1. Cs2ScAgF6 (space group Fm-3m): GAM calculated smallest direct gap 4.449 eV
2. (110)-oriented TiRhAs surface (space group F-43m), film thickness 4.1 Å: SCAN+rVV10 calculated smallest direct gap 0.541 eV
3. SiS2, (010) film, about 12 Å thick, with tellurium in place of the outermost sulfur: HISS calculated smallest direct gap 2.937 eV
4. (100)-oriented Sr2GaNbO6 surface (space group I4/m), film thickness 5.5 Å: N12 calculated smallest direct gap 3.453 eV; vs experimental value: bulk Sr2GaNbO6 (I4/m): band gap = 3.8 eV (powder, diffuse reflectance)
5. Zn5SSe2Te2 (space group I-4m2), (100) surface, 8.2 Å film: optPBE-vdW calculated smallest direct gap 1.419 eV
6. KLiO (space group Cmce): GAM calculated smallest direct gap 2.532 eV
7. (11-20)-oriented Ca3N2 surface (space group P-3m1), film thickness 5.8 Å: HSE06 calculated smallest direct gap 1.274 eV; vs experimental value: bulk Ca3N2 (α, anti-bixbyite, Ia-3): band gap = 1.55 eV
8. (110)-oriented YTaN2O surface (space group Pmc21), film thickness 9.0 Å: HSE06 calculated smallest direct gap 2.839 eV; vs experimental value: bulk YTaN2O (alloy, Pnma): band gap = 2.1 eV (diffuse reflectance)
9. (110)-oriented YScIn2N4 surface (space group P4mm), film thickness 11.7 Å: HSE12s calculated smallest direct gap 1.950 eV
10. (10-10)-oriented CdSn3Se4 surface (space group R-3m), film thickness 4.8 Å: HSE06 (remark: doubtful: the cells may differ in a second way, such as a distortion that only some of them made, so their differences needn't come from the stated change) calculated smallest direct gap 0.817 eV
11. low cristobalite (SiO2): HSE06 calculated smallest direct gap 7.398 eV; vs experimental value: SiO2 (P42/mnm): optical gap = 8.75 eV (single crystal, 290 K, optical absorption threshold)
12. Tl6SePo2 (space group C2/m), (001) surface, 8.2 Å film: PBEsol (remark: doubtful: the gap is so narrow that the bands may be crossed or inverted) calculated smallest direct gap 0.626 eV